Simulation summary

NiAs-type SnIr (space group P6$_{3}$/mmc) | SCAN+rVV10 | V/N 18.8 Å³/atom [observed: volume 19.05 Å³/atom (diffraction)]
orthorhombic ordered Ta$_{0.75}$Nb$_{0.25}$VAl (space group Pmm2) | BEEF-vdW | heat of formation -0.22 eV/atom
CrSn2 (space group P6222) | DFT-PBEsol (remark: not the ground state) | N(E) within ~0.2 eV of E$_{F}$ 0.741 states/eV per atom | spin polarization near the Fermi level 11.51 % | Hill-averaged shear modulus G$_{H}$ 32.43 GPa | Hill Young's modulus E$_{H}$ 83.34 GPa | elastic constant C$_{11}$ 111.4 GPa | elastic constant C$_{12}$ 48.25 GPa
orthorhombic InCd$_{2}$NaSe$_{2}$S$_{2}$ (space group Fmm2) | DFT (r2SCAN) | m$_{e}$* 0.18 mₑ